DFT results

When zinc-blende CdTe (F-43m) is calculated with GW (G₀W₀@PBEsol), the theoretical smallest valence-to-conduction band gap at the same k-point is 1.320 eV. Experimentally, CdTe (F-43m) has a band gap of 1.56 eV (bulk).
We ran GW (G₀W₀@PBEsol) on tetragonal PbTiO3 (P4mm) (at 5 GPa) and found that its theoretical smallest valence-to-conduction band gap at the same k-point is 3.540 eV.
When Li2PdO2 (Immm) (-0.75% uniaxial strain along [010]) is calculated with LAK, the theoretical smallest valence-to-conduction band gap at the same k-point is 2.205 eV.
When MgO<sub>2</sub>Zn (P-6m2) (biaxial ε<sub>∥</sub> = +2%, (0001) plane) is calculated with HSE06@PBE, the theoretical smallest valence-to-conduction band gap at the same k-point is 3.779 eV. In the lab, MgO2Zn (alloy, P63mc) shows a band gap of 4.5 eV (film).
We ran HSE06@PBE on cubic F<sub>2</sub>Sr (biaxial ε<sub>∥</sub> = -3.6%, (001) plane) and found that its theoretical smallest valence-to-conduction band gap at the same k-point is 9.262 eV.
We ran GLLB-SC on zinc-blende TeZn (ε_[111] = +1%, uniaxial) and found that its theoretical smallest valence-to-conduction band gap at the same k-point is 2.029 eV. In experiments on unstrained TeZn (F-43m), the band gap is 2.26 eV (298 K).
We ran DFT-PBEsol on rock-salt BaSe (Fm-3m) and found that its theoretical smallest valence-to-conduction band gap at the same k-point is 2.026 eV. In experiments on it, the smallest direct gap is 3.66 eV (NaCl structure, 2 K, at X).
When ScAlN2 (P-4m2) is calculated with GW (G₀W₀@PBE), the theoretical smallest valence-to-conduction band gap at the same k-point is 4.158 eV.
We ran GW (G₀W₀@PBE) on sphalerite (SZn) (at 3 gigapascals) and found that its theoretical smallest valence-to-conduction band gap at the same k-point is 3.537 eV. As measured, SZn (zincblende, F-43m) at ambient pressure has a band gap of 3.54 eV (300 K, direct).
We ran HSE06@PBE on BeSeTeZn (R3m) (ε_[0001] = +2%, uniaxial) and found that its theoretical smallest valence-to-conduction band gap at the same k-point is 2.262 eV.
We ran DFT-PBE on GaBP2 (P-4m2) (-1% biaxial strain in the (001) plane) and found that its theoretical smallest valence-to-conduction band gap at the same k-point is 0.703 eV.
When zinc-blende GaAs (F-43m) is calculated with r²SCANh, the theoretical smallest valence-to-conduction band gap at the same k-point is 1.472 eV. In the lab, it shows a band gap of 1.43 eV (zincblende).